Calculated properties

Within DFT-PBE, hexagonal HfCo6Si2Ge4 in P-6m2 (remark: doubtful: it includes the strain energy of another functional's geometry) is found to have a formation enthalpy of -0.3 eV per atom.
dhcp aluminum in P63/mmc was studied in PET-OMAD-S (machine-learned potential), where its lowest q = 0 optical phonon frequency ν_opt (minus sign if imaginary) equals 98.45 cm⁻¹.
monoclinic Pb3Se2Te in C2/m (+1% isotropic strain within the (001) plane) was studied in HSE06@PBE, where its calculated minimum direct band gap equals 0.547 eV.
monoclinic CoRu in P2/m was studied in MACE-MPA-0 (machine-learned potential), where its Hill-averaged shear modulus GH equals 142.6 GPa, its E_VRH equals 359.3 GPa, its Poisson's ratio (Voigt–Reuss–Hill average) equals 0.260, its polycrystalline P-wave velocity equals 6.426 km s⁻¹, its transverse wave speed cT in a polycrystalline solid equals 3.661 km s⁻¹ and its θD from elastic constants equals 522.2 K.
trigonal Ge5Si in P3m1 was studied in optB86b-vdW, where its calculated minimum direct band gap equals 0.279 eV.
Within WC, cubic BaFeO3 in Pm-3m is found to have a magnetic moment per atom of 0.7 μB per atom. In experiments on it, the saturation moment per atom is 0.7 μB (cubic perovskite, powder, in a saturating field, magnetisation).
1T-TiTe2 in P-3m1 was studied in DFT (LDA) (remark: doubtful), where its ħω_p,c equals 2.431 eV.
Within MS2, α-cesium chloride is found to have a calculated minimum direct band gap of 5.862 eV. When it is measured, the band gap is 8.3 eV (CsCl type, mostly low-temperature values).
Within vdW-DF-cx, rock salt sodium fluoride in Fm-3m (ε_[110] = +1%, uniaxial) is found to have a lowest q = 0 optical phonon frequency ν_opt (minus sign if imaginary) of 231.9 cm⁻¹.
In2Ga3P5 in C2 was studied in PBE+D3, where its calculated minimum direct band gap equals 1.189 eV. Experimentally, Ga0.6In0.4P (alloy, F-43m) has a band gap of 1.85 eV (approximate; 30-35 nm film made by In ion implantation of GaP(111) and annealing).
monoclinic AuCu3Sn4 in P2/m was studied in SevenNet-l3i5 (machine-learned potential) (remark: without LO-TO splitting), where its highest-frequency Γ mode without LO–TO splitting equals 191 cm⁻¹.
tetragonal BaPbZr2O6 in P4/mmm was studied in DFT (r2SCAN) (remark: doubtful: it includes the strain energy of another functional's geometry), where its relative energy E_rel (reference: Amm2 structure) equals 20.05 meV atom⁻¹.
orthorhombic Y2Sc5InN8 in C222 was studied in SCAN, where its formation enthalpy equals -1.8 eV per atom.
Within DFT-PBEsol, orthorhombic LaAu in Cmcm (-1% isotropic strain within the (001) plane) is found to have a density of states within about 0.2 eV of the Fermi energy of 0.714 states/eV per atom, a Fermi velocity averaged over the Fermi surface of 4.372 10⁵ m/s, a strain energy of 1.243 meV atom⁻¹ and an average in-plane normal stress (+ tensile, − compressive) of -0.820 GPa.
Within DFT-PBEsol, a 2D sheet of WMoTe4 (biaxial in-plane strain ε = +1%) is found to have a strain energy of 2.082 meV atom⁻¹ and a mean in-plane 2D stress (positive = tensile) of 1.067 N/m.
Ge3Si7 in R3m was studied in DFT (r2SCAN), where its harmonic mean of the directional hole effective masses equals 0.182 m₀.
Within hybrid DFT (HSE06), a 2D sheet of Al2SeS (biaxial in-plane strain ε = +1.5%) is found to have a calculated energy gap of 2.8 eV.
hexagonal AgZnN in P63/mmc was studied in DFT-PBE, where its formation enthalpy equals 0.5 eV per atom.
Within PET-OMat-S (machine-learned potential), a 2D sheet of SnCdSSe (biaxial in-plane strain ε = +1.6%) is found to have a lowest q = 0 optical phonon frequency ν_opt (minus sign if imaginary) of 65.32 cm⁻¹.
Within DFT-PBEsol, FeCo3 in Pm-3m is found to have a magnetic moment per atom of 1.8 μB per atom.
tetragonal W3Re in P4/mmm was studied in PET-OMat-S (machine-learned potential), where its elastic tensor component C44 equals 145.3 GPa, its Poisson's ratio (Voigt–Reuss–Hill average) equals 0.304, its polycrystalline P-wave velocity equals 5.016 km s⁻¹, its transverse wave speed cT in a polycrystalline solid equals 2.664 km s⁻¹ and its θD from elastic constants equals 352.5 K. When W0.75Re0.25 (alloy, A2 (bcc), Im-3m) is measured, the Debye temperature is 351 K (calorimetric, low-temperature limit).
hexagonal WMoSe4 in P-6m2 (-1% isotropic strain within the (0001) plane) was studied in GFN1-xTB (tight binding) (remark: doubtful: it relaxed to a cell whose proportions differ from the given one's by over 8%; without LO-TO splitting), where its highest-frequency Γ mode without LO–TO splitting equals 309 cm⁻¹.
orthorhombic W3MoS8 in Imm2 (+2.25% biaxial strain in (010), no Poisson relaxation) was studied in GFN1-xTB (tight binding), where its electron effective mass equals 0.70 m₀.
Within DFT-PBEsol, VNbSe4 in Cmmm (+1% biaxial strain in the (001) plane) is found to have an a of 8.757 Å, a cell parameter along the b axis of 8.821 Å, a unit-cell parameter c of 3.331 Å, a volumetric mass density of 5.934 g/cc, an average nearest-neighbor distance ⟨dNN⟩ of 2.469 Å and a shortest V–X distance (X in the first shell) of 2.422 Å.
zinc-blende AlAs in F-43m (-4.5% biaxial strain in the (110) plane) was studied in DFT-PBE, where its volume per atom equals 22 A^3/atom. When unstrained AlAs (F-43m) is measured, the volume is 22.67 Å³/atom (diffraction).
cubic Li7AgO4 in P-43m (with the lattice vectors of NaLi7O4) was studied in DFT-PBE, where its electron effective mass equals 0.57 m₀.
YVO3 in Imma (+2% uniaxial strain along [010]) was studied in WC, where its calculated energy gap equals 0.0 eV. Measurements on unstrained YVO3 (perovskite, Pnma) find a band gap of 1.7 eV (single crystal, RIXS at O K edge).
Within PBE+D3(BJ), hexagonal WPI in P-6m2 is found to have a formation enthalpy of 0.2 eV per atom.
GeTiO3 in Pm-3m was studied in DFT-PBEsol, where its Poisson's ratio (Voigt–Reuss–Hill average) equals 0.304, its polycrystalline P-wave velocity equals 7.984 km s⁻¹, its transverse wave speed cT in a polycrystalline solid equals 4.237 km s⁻¹ and its θD from elastic constants equals 627.7 K.
Within DFT-PBEsol, orthorhombic TaWMo4P6 in Pmm2 is found to have a formation enthalpy of -0.7 eV per atom.
tetragonal CdSiSb2 in P4/mmm was studied in DFT-PBEsol (remark: doubtful), where its Fermi velocity averaged over the Fermi surface equals 9.335 10⁵ m/s.
trigonal SiGe in P-3m1 was studied in DFT-PBE, where its harmonic mean of the directional hole effective masses equals 0.176 m₀.